DFT results

CuSbSe (Pmn2₁); HSE06; calculated E_gap: 0.00 eV
Li2O (Pnma); HSE06; calculated E_gap: 7.52 eV; vs experiment: Li2O (Fm-3m): band gap 8.0 eV
YGaO2Se (P4mm); DD-r2SCANH; calculated E_gap: 2.87 eV
Mg₄P₆Sb₁₂S (I4̄3m); r2SCAN; calculated E_gap: 0.00 eV
RbSnInBr₄Cl₂ (C2); PBEsol; calculated E_gap: 2.07 eV
lead mercury zinc sulfide (PbHg₂ZnS₄) (Pmm2); PBE0; calculated E_gap: 2.05 eV
Hf₂RhAu intermetallic (P4/mmm), at the lattice parameters of Hf₂RhZn; r2SCAN+SOC; calculated E_gap: 0.00 eV
TiTaMnNi intermetallic (F4̄3m), biaxially strained by +1% in the (001) plane, cell otherwise fixed; HSE06; calculated E_gap: 0.00 eV
PtSeSO₈ (Cm); HISS; calculated E_gap: 4.62 eV
HfTi₂SiC₄ (P3m1); HSE06; calculated E_gap: 1.33 eV
K₂PbSTe (P2₁/m); HISS+SOC; calculated E_gap: 1.57 eV
Ga₃Al₂N₃P₂ (R3m); HSE06; calculated E_gap: 0.00 eV
bismuth selenide (Bi₂Se₅) (C2/m); HSE06+D3(BJ); calculated E_gap: 0.00 eV
monoclinic SiAs; DD-PBE0; calculated E_gap: 1.41 eV; vs experiment: band gap 1.45 eV (powder, diffuse reflectance)
thallium lanthanum fluoride (TlLaF₄) (P4/mmm); WC; calculated E_gap: 4.05 eV
gallium aluminum arsenide (GaAl₃As₄) (Amm2); LDA (VWN); calculated E_gap: 0.97 eV; vs experiment: Ga0.25Al0.75As (alloy, F-43m): band gap 2.0 eV (300 K, indirect, Schottky barrier photoresponse)
Pb5S4Te (R-3m), +2% biaxial strain in the (11-20) plane, other dimensions held; PBE0; calculated E_gap: 1.50 eV
dysprosium vanadium oxide (DyVO₄) (I4₁/amd); r2SCAN; calculated E_gap: 0.69 eV; vs experiment: band gap 3.65 eV (powder, diffuse reflectance)
scandium indium gallium carbide (Sc₄InGaC₂) (P6̄m2); HSE06; calculated E_gap: 0.00 eV
TiPtCu₄ intermetallic (F4̄3m), shear strain of +3% between the [110] and [001] directions; HSE06; calculated E_gap: 0.00 eV
Sn₂SSe₃ (C2/m); HSE06+D3(BJ); calculated E_gap: 0.99 eV
Si2Sb2TeSe5 (P1), at 2 GPa; GLLB-SC; calculated E_gap: 0.93 eV
SiGe9 (I-4m2); optPBE-vdW; calculated E_gap: 0.00 eV
TaTiW₂ intermetallic (Fm3̄m); HISS; calculated E_gap: 0.00 eV
TaW₆ intermetallic (R3̄m); HSE06; calculated E_gap: 0.00 eV
Y₂Tl₂SSe₃ (P3m1); rMGGAC; calculated E_gap: 1.64 eV
chalcostibite CuSbS₂, uniaxial strain ε = -1% along [001]; DD-RSH-CAM; calculated E_gap: 1.69 eV; vs experiment: CuSbS2 (Pnma): optical gap 1.5 eV (surface oxidised to antimony oxide, optical measurements)
La₃LuSe₄F₄ (Imm2); HSE06; calculated E_gap: 3.48 eV
Cs₂SbO₃F (I4mm); HISS; calculated E_gap: 3.23 eV
ZnB2O4 (C2/c); HSE06; calculated E_gap: 6.54 eV
WC-type ZrS, -1% (101̄0) biaxial strain; r2SCAN+SOC; calculated E_gap: 0.00 eV; vs experiment: unstrained ZrS (NaCl type, Fm-3m): band gap 0 eV (a metal, no gap)
PtPd intermetallic (I4₁/amd); TPSS; calculated E_gap: 0.00 eV